Calculated properties

Crystal, Space group, Method, Enthalpy of formation [eV atom⁻¹], observed
Al2Si8C9O, P21, r²SCAN+rVV10, -0.51, -
SnInTe₂, P4/mmm, r²SCAN, -0.31, -
CrB-type HfAl, Cmcm, r²SCAN, -0.45, formation enthalpy = -79.79 kJ/mol (direct synthesis calorimetry)
PaKN₂, R3̄m, r²SCAN, -1.42, -